formula & space group & system & method & remark & result & experimental value \\
\hline
TiO$_2$ & P3$_1$21 & +1% uniaxial strain along [11-20], other dimensions held & r²SCAN & - & strain energy E$_s$ 0.624 meV atom⁻¹; uniaxial tensile stress (negative in compression) 1.018 GPa & - \\
ordered InSe$_{0.5}$S$_{0.5}$ & Pmn2$_1$ & +0.8% biaxial strain in the (001) plane & PBE+D3 & - & m$_h$* (harmonic average over directions) 0.590 mₑ & - \\
Zr$_2$NbO$_6$ & P-3m1 & - & PBEsol & - & DOS within ~0.2 eV of E$_F$ 0.665 states/eV per atom & - \\
BaSrSbCl & P4/mmm & - & PBEsol & - & Hill shear modulus 17.61 GPa; Young's modulus (Voigt–Reuss–Hill average) 44.43 GPa; C$_{11}$ 53.09 GPa; C$_{12}$ 30.05 GPa; C$_{13}$ 6.55 GPa; C$_{33}$ 87.44 GPa & - \\
LiNbO3 & P4/mbm & - & r²SCAN & doubtful: it includes the strain energy of another functional's geometry & E$_f$ -2.6 eV atom⁻¹ & LiNbO3 (rhombohedral, R3c): formation enthalpy = -1342 kJ/mol (powder, 298 K, oxide melt solution calorimetry with thermochemical cycle) \\
NiPdSi & F-43m & on the lattice of PtPdSi & PBE & without LO-TO splitting & highest Γ-point phonon frequency 277 cm⁻¹ & - \\
InGa$_2$P$_3$ & Cc & - & PET-OMAD-S (machine-learned potential) & - & wavenumber of the lowest-lying optical phonon at the Brillouin zone centre (negative if imaginary) 58.84 cm⁻¹ & - \\
CdSSe4 & Pmn21 & - & PBEsol & - & crystal density 3.904 g/cm^3; mean nearest-neighbour (NN) spacing 2.354 Å; unit-cell parameter a 7.586 Å; lattice parameter b 7.407 Å; lattice constant c 6.970 Å; d$_{avg}$ (Se site to first-shell neighbours) 2.327 Å & - \\
Sc$_5$InN$_6$ & C2/m & - & r²SCAN & - & calculated minimum direct band gap 1.284 eV & - \\
GeSb$_2$Se$_4$ & I-4m2 & - & rSCAN & - & cell volume per atom 26 Å3/atom & - \\
Sb & P6$_3$/mmc & - & PBE+SOC & - & DOS within ~0.2 eV of E$_F$ 0.687 states/eV per atom; mean carrier speed at the Fermi energy 10.59 10⁵ m/s & - \\
FeF$_2$ & P4$_2$/mnm & - & HSEsol & - & calculated band gap E$_g$ 3.5 eV & - \\